GFN1-xTB (tight binding) predicts that ordered Ge$_{0.625}$Si$_{0.375}$ [P3m1] (uniaxial strain ε = +1.2% along [1$\bar{1}$00]) has a V/N of 23.5 Å³/atom. GW (G0W0 from PBE) gives alpha-quartz germania a calculated E$_{gap}$ of 5.87 eV. In the lab, it shows a band gap of 6.6 eV (hexagonal, quartz type). PET-MAD-S 1.6 (machine-learned potential) predicts that HfTi3Si4 [P21/m] (P21/m order with 30% unlike pairs) has a V/N of 15.4 Å³/atom. PBE+D4 predicts that K$_{5}$AgS$_{3}$ [P$\bar{6}$2m] (biaxial ε$_{∥}$ = +1.5%, (0001) plane) has a conduction-band effective mass of 0.31 mₑ. DFT (PBE) gives Bi2RuFeO6 [R3] (+2.4% biaxial strain in the (0001) plane, other dimensions held) (remark: not the ground state; doubtful) a spin polarisation near the Fermi level of 33.67 %. DFT (PBE) gives Li$_{2}$SbOF$_{5}$ [P3$_{1}$] a crystal density of 3.929 g/cm³, a mean distance to the closest neighbouring atom of 1.940 angstrom, an a-axis lattice constant of 5.101 angstrom, a c-axis length of 13.88 angstrom and an average of the 6 shortest interatomic distances from the Sb site of 1.966 angstrom. r2SCAN meta-GGA predicts that W$_{3}$Ta$_{3}$PtAg [Pmmm] has a longest center-to-vertex distance in the Pt coordination polyhedron of 3.433 angstrom. MACE-MPA-0 (machine-learned potential) predicts that PtNiSi [F$\bar{4}$3m] has a softest optical mode frequency at q = 0 (negative if unstable) of 134.3 cm-1. r2SCAN+SOC predicts that In2Al5As5Sb2 [R3m] has a V/N of 26.1 Å³/atom. DFT (PBEsol) predicts that a two-dimensional crystal of tungsten disulfide (in-plane strain: +3%, biaxial) has an E$_{strained}$ − E$_{unstrained}$ of 27.40 meV atom⁻¹ and an avg. in-plane σ$_{2D}$ (tension > 0) of 4.974 N/m. PET-OMat-S (machine-learned potential) gives MnAg3 [Pmm2] a formation energy from the elements of 0.16 eV/atom. MACE-MPA-0 (machine-learned potential) gives NaTi$_{2}$CSb [P4/mmm] a formation energy from the elements of -0.17 eV/atom. DFT (PBE) gives AuCuGe$_{2}$ [P$\bar{3}$m1] (biaxial ε$_{∥}$ = +2%, (10$\bar{1}$0) plane) a density of states within about 0.2 eV of the Fermi energy of 0.372 states/eV per atom, an average band velocity magnitude at E$_{F}$ of 9.649 10⁵ m/s, an E$_{strained}$ − E$_{unstrained}$ of 4.764 meV atom⁻¹ and an average of the two in-plane principal stresses (tension taken as positive) of 2.232 GPa. PBE0 gives In$_{3}$Al$_{3}$Sb$_{3}$PAs$_{2}$ [Cm] (P = 1 GPa) a calculated E$_{gap}$ of 1.43 eV. DFT (PBEsol) predicts that LaYGa$_{2}$O$_{6}$ [P4/mmm] has a formation energy from the elements of -2.67 eV/atom. DFT (PBEsol) predicts that PtMn [P4/mmm] (biaxial ε$_{∥}$ = +1%, (110) plane) (remark: not the ground state) has a density of states within about 0.2 eV of the Fermi energy of 0.614 states/eV per atom, an average band velocity magnitude at E$_{F}$ of 4.885 10⁵ m/s, a spin polarisation near the Fermi level of -5.14 %, a largest single-site spin moment (m$_{max}$) of 3.636 μ_B, an E$_{strained}$ − E$_{unstrained}$ of 2.141 meV atom⁻¹ and an average of the two in-plane principal stresses (tension taken as positive) of 2.490 GPa. In experiments on unstrained PtMn (tetragonal, P4/mmm), the ordered moment is 4.3 μB (for Mn, 290 K). PBE+D3(BJ) gives chromium(II) fluoride [P2$_{1}$/c] (biaxial ε$_{∥}$ = +2.4%, (100) plane) a longest center-to-vertex distance in the F coordination polyhedron of 2.003 angstrom and an out-of-plane strain normal to (100) of -3.451 %. GFN1-xTB (tight binding) predicts that GeSi$_{2}$N$_{4}$ [Imma] has a V/N of 9.4 Å³/atom. revPBE predicts that ordered In$_{0.5}$Ga$_{0.5}$Sb [P3m1] has a V/N of 34.6 Å³/atom. PET-OMat-S (machine-learned potential) gives CoPd$_{2}$Fe [P4/mmm] (remark: without LO-TO splitting) a maximum zone-center phonon frequency (no LO-TO splitting) of 228 cm-1. DFT-LDA gives Ge$_{3}$C [P$\bar{3}$m1] a calculated E$_{gap}$ of 0.00 eV. DFT (PBEsol) gives ordered InP$_{0.5}$As$_{0.5}$ [P$\bar{4}$m2] an isotropic shear modulus μ (Hill approximation) of 28.84 GPa, a VRH Young's modulus of 74.48 GPa, a C$_{11}$ of 104.5 GPa, a C$_{12}$ of 28.29 GPa, a C$_{13}$ of 46.55 GPa and a C$_{33}$ of 83.49 GPa. DFT (PBEsol) predicts that ceria (cerium dioxide) has a calculated E$_{g}$^dir of 2.075 eV. Experimentally, it has a smallest direct gap of 3.37 eV (fluorite, powder, diffuse reflectance). DFT (PBE) predicts that HfGe [P$\bar{3}$m1] has a V/N of 20.5 Å³/atom. DFT (PBEsol) predicts that Al$_{7}$As$_{6}$Sb [R3m] has a formation energy from the elements of -0.37 eV/atom. SevenNet-0+D3(BJ) (machine-learned potential) gives MgPbN$_{2}$ [P3m1] (P = 12 GPa) (remark: without LO-TO splitting) a maximum zone-center phonon frequency (no LO-TO splitting) of 619 cm-1. DFT-LDA gives germanium monosulfide [P6$_{3}$mc] a formation energy from the elements of -0.18 eV/atom. In the lab, GeS (Pnma) shows a formation enthalpy of -17 kcal/mol (298 K). PET-OMAD-S (machine-learned potential) gives Cd$_{2}$AgZn [Fm$\bar{3}$m] a softest optical mode frequency at q = 0 (negative if unstable) of 95.70 cm-1. SCAN gives Pb$_{2}$ZrNbO$_{6}$ [P4/mmm] (uniaxial strain ε = -2.25% along [001]) a density of states within about 0.2 eV of the Fermi energy of 0.370 states/eV per atom. DFT (PBE) gives half-Heusler MgCuBi a density of states within about 0.2 eV of the Fermi energy of 0.196 states/eV per atom, an average band velocity magnitude at E$_{F}$ of 7.781 10⁵ m/s, an isotropic shear modulus μ (Hill approximation) of 31.56 GPa, a VRH Young's modulus of 79.93 GPa, a C$_{11}$ of 92.25 GPa and a C$_{12}$ of 39.41 GPa. PET-OMat-S (machine-learned potential) gives Mg$_{3}$ReH$_{7}$ [P6$_{3}$/mmc] a V/N of 9.8 Å³/atom. Stillinger-Weber (force field) predicts that ordered HgS$_{0.5}$Se$_{0.5}$ [Cm] (biaxial ε$_{∥}$ = +2.4%, (001) plane) has an E$_{strained}$ − E$_{unstrained}$ of 7.752 meV atom⁻¹ and an average of the two in-plane principal stresses (tension taken as positive) of 1.912 GPa.